Computed values

With GGA-PBE, we obtain for CuMnO2 (P4/mmm) (at 6 GPa) a volume change of -5.784 %.
Calculations on ordered Sn0.25Ge0.25Si0.5O2 (Cmm2) with GGA-PBEsol yield a cell volume per atom of 9 Å³/atom.
Calculations on AlBN2 (Amm2) (under 0.5 GPa pressure) with HSE yield a calculated energy band gap of 3.8 eV.
Calculations on Ga2BAs3 (Imm2) (-3% equibiaxial strain in (010)) with GGA-PBE yield a lowest optical-branch frequency at the BZ center (negative for an imaginary mode) of 70.43 cm⁻¹.
Calculations on CuC5As3H4S (P21) (under 4 GPa pressure) with PBE+D3(BJ) yield a density ρ of 3.878 g/cm³, an avg. NN distance rNN of 1.415 Å and an avg. 1NN shell distance (As site) of 2.090 Å.
Calculations on Cu6SnSb (Pmm2) with GGA-PBE yield a cell volume per atom of 15 Å³/atom.
With HSEsol, we obtain for ordered AlSb0.25As0.75 (P-43m) a calculated smallest valence-to-conduction band gap at the same k-point of 1.323 eV.
With GGA-PBEsol, we obtain for W2CSi (R-3m) an E_form of 0.0 eV atom⁻¹.
With PW91, we obtain for rock-salt sodium bromide (Fm-3m) (+1.5% equibiaxial strain in (001)) a cell volume per atom of 28 Å³/atom. In the lab, unstrained NaBr (Fm-3m) shows a volume of 26.64 Å³/atom (diffraction).
Calculations on Li2VNbO6 (Amm2) with GGA-PBE yield a lowest optical-branch frequency at the BZ center (negative for an imaginary mode) of 27.07 cm⁻¹.
With WC, we obtain for α-Ti3C2Si a density of electronic states g(E) within roughly 0.4 eV on either side of the Fermi level of 0.314 states/eV per atom.
Calculations on LuAlSn (Imma) with revPBE yield an E_form of -0.3 eV atom⁻¹.